DFT results

When V_Al^{×} (site 5 of 5) in monoclinic ordered AlAs0.8Sb0.2 in Cm (50-atom host supercell) is calculated with r2SCAN+D4 (remark: doubtful: the moment doesn't fit the electron count, so bands are partly filled on this k-mesh), the calculated width of the largest electronic gap close to EF is 1.121 eV and the calculated HOMO-LUMO gap is 0.000 eV.
We ran hybrid DFT (HSE06) on La_Y in scheelite-type YVO4 (on 1 of 4 sublattice sites) and found that its calculated width of the largest electronic gap close to EF is 4.383 eV and its calculated HOMO-LUMO gap is 4.383 eV. In experiments on undoped YVO4 (I41/amd), the band gap is 3.7 eV (host lattice of activated phosphor).
We ran hybrid DFT (HSE06) on N_O (site 8 of 8) in monoclinic ordered AlTa0.5Nb0.5O4 in Cm (4.17% N doping) and found that its calculated width of the largest electronic gap close to EF is 2.672 eV, its calculated HOMO-LUMO gap is 2.672 eV, its cell spin magnetic moment is 1 μB and its maximum site-projected spin moment is 0.596 μB.
We ran evGW0@r2SCAN on Te_Ge in tetragonal ZrGeO4 in I41/a (on 1 of 4 sublattice sites) and found that its calculated width of the largest electronic gap close to EF is 3.903 eV and its calculated HOMO-LUMO gap is 3.903 eV.
We ran CAM-B3LYP on Sb_Ag^{×} in rhombohedral FrRb2Ag3Sb2 in R-3m (32-atom host supercell) (remark: doubtful: the cell, or its vacuum, may be too small for this result) and found that its calculated width of the largest electronic gap close to EF is 2.416 eV and its calculated HOMO-LUMO gap is 2.416 eV.
We ran GW (G0W0 from r2SCAN) on monoclinic Rb2SrSn2Se4 in C2/m and found that its calculated width of the largest electronic gap close to EF is 1.573 eV and its calculated HOMO-LUMO gap is 1.573 eV.
When Se substituting for O in α-quartz GeO2 in P3121 (16.7% Se) is calculated with HLE17, the calculated width of the largest electronic gap close to EF is 2.143 eV and the calculated HOMO-LUMO gap is 2.143 eV. Measurements on undoped GeO2 (hexagonal, quartz type, P3121) find a band gap of 6.6 eV.
When P_N (next to 3 Al and 1 In) in orthorhombic In3Al4N7 in Imm2 (on 1 of 14 sublattice sites) is calculated with GW (G0W0 from r2SCAN), the calculated width of the largest electronic gap close to EF is 1.788 eV and the calculated HOMO-LUMO gap is 1.788 eV.
We ran hybrid DFT (HSE06) on monoclinic CdHg2SeTe2 in C2 and found that its calculated width of the largest electronic gap close to EF is 0.298 eV and its calculated HOMO-LUMO gap is 0.298 eV.
When Sc_Cr^{×} (site 2 of 2) in rhombohedral ScVCr2O6 in R3 (40-atom host supercell) is calculated with hybrid DFT (HSE06), the calculated width of the largest electronic gap close to EF is 2.863 eV, the calculated HOMO-LUMO gap is 2.863 eV, the cell spin magnetic moment is 13 μB and the maximum site-projected spin moment is 2.588 μB.
When tetragonal Sr5Cu2O8 in I4/mmm is calculated with PBE0, the calculated width of the largest electronic gap close to EF is 2.770 eV and the calculated HOMO-LUMO gap is 2.770 eV.
We ran B1WC on a neutral Se-on-Sb antisite (site 2 of 4) in Bi2Sb4Se4Te5 in P1 (30-atom cell) and found that its calculated width of the largest electronic gap close to EF is 0.454 eV and its calculated HOMO-LUMO gap is 0.000 eV.
We ran evGW0@PBEsol on Se substituting for O (site 2 of 8) in SiO2 in C2/m (1 in 24) and found that its calculated width of the largest electronic gap close to EF is 7.497 eV and its calculated HOMO-LUMO gap is 7.497 eV. In experiments on undoped SiO2 (amorphous), the band gap is 9.1 eV.
When a neutral As vacancy (8-fold site) in CsMg4As3 in P4/mmm (32-atom cell) is calculated with TASK (remark: doubtful), the calculated width of the largest electronic gap close to EF is 0.812 eV.
We ran DFT (LDA) on a neutral Ga interstitial in BaGaAlS4 in P4/nbm (28-atom cell) (remark: doubtful: the moment doesn't fit the electron count, so bands are partly filled on this k-mesh) and found that its calculated width of the largest electronic gap close to EF is 2.370 eV and its calculated HOMO-LUMO gap is 0.000 eV.
We ran DFT (r2SCAN) on Si substituting for Ru in Ba2LaRuO6 in P-1 (1 in 4) (remark: not the ground state) and found that its calculated width of the largest electronic gap close to EF is 0.697 eV and its calculated HOMO-LUMO gap is 0.000 eV.
We ran DFT (PBEsol) on Ni substituting for Ga (site 2 of 2) in CdGa4O7 in C2/c (1 in 8) and found that its calculated width of the largest electronic gap close to EF is 0.661 eV and its calculated HOMO-LUMO gap is 0.661 eV.
We ran hybrid DFT (HSE06) on Hg_Tl (site 1 of 2) in monoclinic AcYTl2Se4 in P2/m (on 1 of 8 sublattice sites) (remark: doubtful: a hybrid seldom loses a moment, so this one has probably kept a false state from its start) and found that its calculated width of the largest electronic gap close to EF is 1.375 eV, its calculated HOMO-LUMO gap is 0.000 eV, its cell spin magnetic moment is 0.000 μB and its maximum site-projected spin moment is 0.000 μB.
When Cl substituting for I in TlBr2I in P63/mmc (1 in 8) is calculated with HSE12s, the calculated width of the largest electronic gap close to EF is 2.438 eV and the calculated HOMO-LUMO gap is 2.438 eV.
We ran hybrid DFT (HSE06) on V_O^{×} (next to 1 As) in stillwellite-type BaBAsO5 (24-atom host supercell) and found that its calculated width of the largest electronic gap close to EF is 5.622 eV and its calculated HOMO-LUMO gap is 5.622 eV.
We ran B1WC on triclinic Ba4Te2PS7 in P1 (distant dopant pair) and found that its calculated width of the largest electronic gap close to EF is 1.462 eV and its calculated HOMO-LUMO gap is 1.462 eV.
When monoclinic ordered Rb0.5K1.5AuP in Pm is calculated with mTASK, the calculated width of the largest electronic gap close to EF is 2.029 eV and the calculated HOMO-LUMO gap is 2.029 eV.
When Sb_Pb in dugganite-type Pb3Zn3V2TeO14 (on 1 of 6 sublattice sites) is calculated with hybrid DFT (HSE06), the calculated width of the largest electronic gap close to EF is 2.206 eV, the calculated HOMO-LUMO gap is 1.445 eV, the cell spin magnetic moment is 1 μB and the maximum site-projected spin moment is 0.153 μB. Experiment gives undoped Pb3Zn3V2TeO14 (trigonal, P321) a band gap of 3.68 eV.
We ran r2SCAN-L on orthorhombic BaSi2 in Pnma and found that its calculated width of the largest electronic gap close to EF is 0.959 eV and its calculated HOMO-LUMO gap is 0.959 eV. In the lab, it shows a band gap of 1.24 eV (diffuse reflectance).
When Fe_Li (site 1 of 2) in hexagonal LiO (on 1 of 36 sublattice sites) is calculated with TASK (remark: doubtful), the calculated width of the largest electronic gap close to EF is 1.054 eV. Measurements on undoped LiO (P63/mmc) find an optical gap of 3.0 eV (powder, 295 K, UV/Vis diffuse reflectance).
When V_S^{×} in orthorhombic CaLaCuSSe2 in Cmcm (36-atom host supercell) is calculated with hybrid DFT (HSE06), the calculated width of the largest electronic gap close to EF is 0.869 eV and the calculated HOMO-LUMO gap is 0.644 eV.
When rhombohedral ordered Sr0.5Ca0.5Y2S4 in R3m is calculated with r2SCAN+rVV10, the calculated width of the largest electronic gap close to EF is 2.815 eV and the calculated HOMO-LUMO gap is 2.815 eV.
When Sr substituting for Cs in CsZn4P3 in P4/mmm (1 in 4) is calculated with hybrid DFT (HSE06), the calculated width of the largest electronic gap close to EF is 0.405 eV and the calculated HOMO-LUMO gap is 0.000 eV.
When Bi substituting for Pb in MgPbF6 in R-3 (1 in 4) is calculated with GW (G0W0 from HSE06), the calculated width of the largest electronic gap close to EF is 4.115 eV and the calculated HOMO-LUMO gap is 3.773 eV.
We ran HISS on Al7As2Sb5 in Cm and found that its calculated width of the largest electronic gap close to EF is 1.335 eV and its calculated HOMO-LUMO gap is 1.335 eV.
When a neutral Li interstitial in TlGeSbBr6 in P312 (27-atom cell) is calculated with LC-ωPBE, the calculated width of the largest electronic gap close to EF is 3.483 eV, the cell spin magnetic moment is 1 μB and the maximum site-projected spin moment is 0.138 μB.
We ran HSE06+D3(BJ) on Sb_Se (site 2 of 3) in alpha-As2Se3 (on 1 of 24 sublattice sites) and found that its calculated width of the largest electronic gap close to EF is 1.088 eV, its calculated HOMO-LUMO gap is 1.088 eV, its cell spin magnetic moment is 1 μB and its maximum site-projected spin moment is 0.349 μB. Experiment gives undoped As2Se3 (monoclinic, P21/c) an optical gap of 2.0 eV (single crystal, 10 K, direct-transition fit to absorption edge).